* NbRuCuAl [Pmmm], +0.8% biaxial strain in the (001) plane: DFT-PBEsol V/N 14.4 Å^3/atom
* Au2CdSnSe4 [No. 121]: PET-OMat-S (machine-learned potential) V/N 28.6 Å^3/atom
* ordered In0.75Al0.25P0.25As0.75 [No. 156]: GFN1-xTB (tight binding) V/N 25.6 Å^3/atom
* SrLuFe2O5 [No. 51]: PBE+U V/N 12.8 Å^3/atom
* AlFe2Si [No. 225]: DFT-PBEsol V/N 10.7 Å^3/atom
* trigonal Se [No. 152]: r2SCAN+D3(BJ) V/N 26.8 Å^3/atom [lab value: volume 27.26 Å³/atom (diffraction)]
* CuAl5S8 [F-43m]: PET-OMat-S+D3(BJ) (machine-learned potential) V/N 17.3 Å^3/atom
* Pt3Au [No. 221]: DFT-PBE V/N 16.1 Å^3/atom
* Pt6ZnSi [No. 123]: DFT-PBE V/N 15.0 Å^3/atom
* Lu2Ni3Si5 [Ibam], +1% uniaxial strain along [010]: PET-OMat-S (machine-learned potential) V/N 14.7 Å^3/atom
* Cu3In [Pm-3m]: PET-MAD-S 1.6 (machine-learned potential) V/N 13.8 Å^3/atom
* CsTlTiF6 [P3m1]: DFT-PBEsol V/N 17.8 Å^3/atom